First-principles data

| Crystal | Symmetry | System | Theory | Result | measured |
|---|---|---|---|---|---|
| BCrF6In | P1, No. 1 | - | r2SCAN | lattice constant a 4.808 Å; lattice constant b 5.528 Å; lattice constant c 5.887 Å | - |
| Ca6InO8 (calcium indium oxide) | Fm-3m, No. 225 | - | r2SCAN | lattice constant a 9.538 Å | - |
| Zr2InC (zirconium indium carbide) | R-3m, No. 166 | Ag_In center, on 1 of 7 sublattice sites | r2SCAN | lattice constant a 3.351 Å; lattice constant c 22.51 Å; mean distance from the doped site to its 12 nearest neighbours 3.220 Å; change in volume per atom -0.706 % | - |
| Hf4CuGaC2 (hafnium copper gallium carbide) | P-6m2, No. 187 | Li_Cu center, on 1 of 4 sublattice sites | r2SCAN | lattice constant a 3.261 Å; lattice constant c 13.83 Å; mean distance from the doped site to its 6 nearest neighbours 2.883 Å; change in volume per atom 0.992 % | - |
| Pu2C3-type gadolinium sesquicarbide | - | Ba_Gd center, 12.5% Ba substitution | PBEsol | lattice constant a 8.367 Å; mean distance from the doped site to its 9 nearest neighbours 2.886 Å; change in volume per atom 5.348 % | - |
| Br4Cl2Cs2Ru | I4/mmm, No. 139 | - | r2SCAN | lattice constant a 7.620 Å; lattice constant c 10.48 Å | - |
| nickel disilicide (NiSi2) | I4/mmm, No. 139 | -0.75% biaxial strain in the (001) plane | PBEsol | lattice constant a 3.783 Å; lattice constant c 5.446 Å | - |
| keatite (SiO2) | P43212 | S substituting for O (site 1 of 3), 1 in 24 | HSE06 | lattice constant a 7.503 Å; lattice constant c 9.098 Å; mean distance from the doped site to its 2 nearest neighbours 2.103 Å; change in volume per atom 0.158 % | - |
| zirconium triselenide (ZrSe3) | P2_1/m, No. 11 | - | r2SCAN+rVV10 | lattice constant a 5.439 Å; lattice constant b 3.763 Å; lattice constant c 9.491 Å | a = 5.415, b = 3.753 Å (monoclinic quasi-1D ZrSe3, 300 K, powder XRD, on the paper's own axes) |
| Cu5OSe2 | P2_1/m, No. 11 | I_Se center, on 1 of 8 sublattice sites | PBEsol | lattice constant a 3.821 Å; lattice constant b 11.61 Å; lattice constant c 6.204 Å; mean distance from the doped site to its 6 nearest neighbours 2.779 Å; change in volume per atom 2.298 % | - |
| ordered In0.8Al0.2As0.2Sb0.8 | P1, No. 1 | Sn_In center (site 4 of 4), on 1 of 12 sublattice sites | r2SCAN | lattice constant a 4.514 Å; lattice constant b 6.395 Å; lattice constant c 12.02 Å; mean distance from the doped site to its 4 nearest neighbours 2.867 Å; change in volume per atom 1.172 % | - |
| 3R-CuO2Y | - | Hg_Cu center, on 1 of 7 sublattice sites | HSE06 | lattice constant a 3.518 Å; lattice constant c 17.47 Å; mean distance from the doped site to its 2 nearest neighbours 2.234 Å; change in volume per atom 1.768 % | - |